DFT results

We ran optB86b-vdW on Cr1 N2 W1 [R3] and found that its N(E) within ~0.4 eV of E<sub>F</sub> is 0.675 states/eV per atom. We ran DFT-PBEsol on a thin (11-20)-oriented layer of tantalum(III) nitride (TaN) (ca. 7 Å thick, outermost tantalum exchanged for vanadium) and found that its mean NN distance is 2.084 Å, its thickness excluding van der Waals radii is 5.428 Å and its nearest-neighbor distance between a substituted site and the rest of the film is 1.957 Å. We ran DFT-PBEsol on the Al4 Cu1 (001) surface [Immm] (film thickness 7.0 Å) and found that its N(E) within ~0.2 eV of E<sub>F</sub> is 0.427 states/eV per atom. We ran DFT-PBE on a thin (111)-oriented layer of strontium difluoride (SrF<sub>2</sub>) (ca. 10 Å thick, outermost fluorine exchanged for hydrogen) and found that its electron affinity χ is 1.2 eV. We ran DFT-PBEsol on N2 S1 Zr2 [P6<sub>3</sub>/mmc] and found that its lattice constant a is 3.596 Å and its c-axis length is 12.72 Å. Measurements on it find a = 3.611, c = 12.818 Å (diffraction). We ran DFT-PBE on a neutral gold-on-yttrium antisite (Au<sub>Y</sub>) in Au1 Pb1 Y1 [F-43m] (calculated in a cell of 24 atoms) and found that its N(E) within ~0.4 eV of E<sub>F</sub> is 0.306 states/eV per atom. When Hf1 Pd1 Si1 [Pnma] is calculated with DFT-PBEsol, the E<sub>form</sub> is -1.0 eV per atom. We ran DFT (LDA) on the Au2 Ca2 Pb1 (100) surface [P4/mbm] (film thickness 7.8 Å) and found that its vacuum work function is 3.5 eV. We ran DFT-r2SCAN on a neutral Sb vacancy (site 2 of 2) in Sb4As3Br3 [P-1] (40-atom cell, from the pure elements) (remark: doubtful: it includes the strain energy of another functional's geometry) and found that its defect formation energy is 0.2 eV. We ran DFT-PBE on the B32 lithium aluminide (110) surface (film thickness 11.2 Å) and found that its vacuum work function is 4.0 eV. We ran HSE06@PBE on the (100) surface of Ag3PS4 [Pmn21] (3.8 Å film) and found that its calculated E<sub>g</sub>^dir is 3.094 eV. When bulk Ag3PS4 (Pmn21) is measured, the band gap is 2.43 eV (powder, diffuse reflectance). We ran DFT-r2SCAN on C5 Ge1 Si4 Sn2 [P3m1] and found that its N(E) within ~0.4 eV of E<sub>F</sub> is 0.115 states/eV per atom. When a neutral tellurium-on-molybdenum antisite (Te<sub>Mo</sub>) in Mo1 Te4 W1 [P-6m2] (24-atom supercell, referenced to the pure elements) is calculated with optB88-vdW (remark: doubtful: it includes the strain energy of another functional's geometry), the defect formation energy is 3.6 eV. When the Ge1 Si1 Ti1 (110) surface [F222] (film thickness 8.4 Å) is calculated with DFT-PBEsol, the calculated electronic band gap is 0.0 eV. We ran DFT-r2SCAN on cubic Laves phase ZrMo<sub>2</sub> and found that its lattice constant a is 7.599 Å. Experiment gives it a = 7.61 Å (diffraction). When the Pb3 Se2 Te1 (110) surface [I4/mmm] (film thickness 9.3 Å) is calculated with DFT-PBEsol, the valence band maximum below the vacuum level is 4.4 eV. We ran LAK on R8 germanium and found that its calculated electronic band gap is 0.0 eV. When phosphorus on the sulfur site (P<sub>S</sub>) (5-fold site) in Ba2 Cu1 Hg1 S4 [P4/mmm] (substitution level 1/16) is calculated with DFT-r2SCAN (remark: doubtful), the N(E) within ~0.4 eV of E<sub>F</sub> is 0.212 states/eV per atom. When a thin (100)-oriented layer of Al4 Pt1 Zn1 (ca. 9 Å thick, outermost aluminum exchanged for indium) is calculated with DFT (LDA), the calculated electronic band gap is 0.0 eV. When a neutral selenium-on-tellurium antisite (Se<sub>Te</sub>) in Se1 Te1 Zn2 [Cm] (biaxially strained by -1.5% in the (11-20) plane, supercell of 32 atoms, pure-element chemical potentials) is calculated with DFT-PBEsol, the defect formation energy is -0.7 eV. When the Hf1 N2 Zr1 (11-20) surface [P-6m2] (film thickness 6.3 Å) is calculated with PET-OMat-S (machine-learned potential), the surface energy γ is 1.9 J/m². We ran PBE+D3(BJ) on a sheet of InGaSe2 [R3m] (3 layers) (remark: doubtful) and found that its electron affinity χ is 4.9 eV. When a neutral carbon-on-germanium antisite (C<sub>Ge</sub>) (site 1 of 2) in C1 Ge1 Si2 [P3m1] (calculated in a cell of 32 atoms) is calculated with DFT-PBEsol, the avg. 1NN radial relaxation around the defect (+ outward, − inward) is -0.379 Å and the maximum atomic displacement in the host lattice is 0.955 Å. We ran PET-OMAD-S (machine-learned potential) on the (11-20) surface of In2NP [R3m] (7.6 Å film) and found that its surface energy γ is 0.6 J/m². We ran SCAN on Al2 B3 Ga1 In2 P8 [Pm] (remark: doubtful: it includes the strain energy of another functional's geometry) and found that its excess enthalpy over a mechanical mixture of Amm2 InGa<sub>2</sub>AlP<sub>4</sub> and Amm2 InB<sub>2</sub>AlP<sub>4</sub> is 27.75 meV atom⁻¹. When As1 Ge1 P1 Zn1 [I2<sub>1</sub>2<sub>1</sub>2<sub>1</sub>] is calculated with DFT-PBEsol (remark: doubtful: it includes the strain energy of another functional's geometry), the excess enthalpy over a mechanical mixture of I-42d ZnGeAs<sub>2</sub> and I-42d ZnGeP<sub>2</sub> is 7.268 meV atom⁻¹. When C1 Hf1 N2 Nb2 [P-3m1] is calculated with optB86b-vdW, the N(E) within ~0.4 eV of E<sub>F</sub> is 0.362 states/eV per atom. When the 4H-carborundum (10-10) surface [P6<sub>3</sub>mc] (H-capped slab of thickness 5.4 Å) is calculated with HSE06@PBE, the electron affinity χ is 1.5 eV. When the C4 Nb1 Zr3 (11-20) surface [R-3m] (film thickness 4.9 Å) is calculated with DFT (LDA), the N(E) within ~0.2 eV of E<sub>F</sub> is 0.468 states/eV per atom. We ran DFT-PBEsol on nitrogen on the carbon site (N<sub>C</sub>) (site 4 of 4) in C4 Mo1 Si3 [P3m1] (substitution level 1/16) and found that its N(E) within ~0.4 eV of E<sub>F</sub> is 0.271 states/eV per atom. We ran DFT-PBE on a neutral Mo-on-Fe antisite (10-fold site) in Mo3Fe3Al2C2 [P-4m2] (30-atom cell) and found that its avg. 1NN radial relaxation around the defect (+ outward, − inward) is 0.097 Å and its maximum atomic displacement in the host lattice is 0.103 Å. When bismuth on the niobium site (Bi<sub>Nb</sub>) (site 1 of 3) in N6 Nb5 Ta1 [R32] (20% Bi-doped) is calculated with DFT-r2SCAN, the lattice constant a is 5.226 Å, the c-axis length is 17.70 Å, the doped-site bond distance d<sub>avg</sub>, averaged over the 6 nearest neighbours is 2.463 Å and the relative change in mean atomic volume is 7.161 %.